Simulation summary

We ran r²SCAN on Ti₅Mn₇ (P3̄m1, #164) (spin-paired calculation) and found that its theoretical band gap is 0.0 eV.
When rubidium pentafluoroaluminate (Rb₂AlF₅) (P4/mmm, #123) is calculated with HSE, the theoretical band gap is 8.3 eV.
When double perovskite Ca₂ScNbO₆ is calculated with HSE, the theoretical band gap is 5.0 eV.
We ran DD-RSH-CAM with spin-orbit coupling on ilmenite-type zinc metagermanate (R3̄, #148) and found that its theoretical band gap is 5.8 eV.
We ran HSE on Ag₂InGaSe₄ (I4̄, #82) and found that its theoretical band gap is 1.2 eV. When AgGa0.5In0.5Se2 (alloy, I-42d) is measured, the band gap is 1.4 eV (optical transmission edge).
When CdInPS (R3m, #160) is calculated with evGW0, the theoretical band gap is 1.7 eV.
We ran DD-r²SCANH on α-Al2O3 (R-3c) and found that its theoretical band gap is 10.2 eV. Measurements on it find a band gap of 8.7 eV (α, single crystal).
When RhTiSbO₆ (P312, #149) is calculated with r²SCAN, the theoretical band gap is 1.4 eV.
We ran HSE on Ag2S (Cmcm) and found that its theoretical band gap is 1.7 eV. As measured, Ag2S (P21/c) has a band gap of 1.1 eV (approximate value).
When CaSn₂O₅ (Cmcm, #63) is calculated with G0W0 with spin-orbit coupling, the theoretical band gap is 3.8 eV.
We ran r²SCAN on Sc₅Ga₂Bi (I4/mcm, #140) and found that its theoretical band gap is 0.0 eV.
When thallium hexafluoroarsenate (TlAsF₆) (R3̄, #148) is calculated with HSE, the theoretical band gap is 6.0 eV.
We ran r²SCAN on ZrPd₂Cu (Pmmn, #59) and found that its theoretical band gap is 0.0 eV.
When Ga₄GeSb₂Te (I4̄2m, #121) is calculated with HSE, the theoretical band gap is 0.8 eV.
We ran HSE on thallium metavanadate (TlVO₃) (Pbcm, #57) and found that its theoretical band gap is 4.3 eV.
We ran HSE on melilite-type Ba₂MgGe₂O₇ and found that its theoretical band gap is 5.5 eV.